formula; system; theory; volume [Å3/atom]; experiment
inverse Heusler Mn2CoAl; (001) biaxial strain, ε = +2.4%; MACE-MPA-0 (machine-learned potential); 12.0; -
rocksalt YN; (001) biaxial strain, ε = -0.8%; SCAN; 14.5; unstrained YN (Fm-3m): volume = 14.65 Å³/atom (diffraction)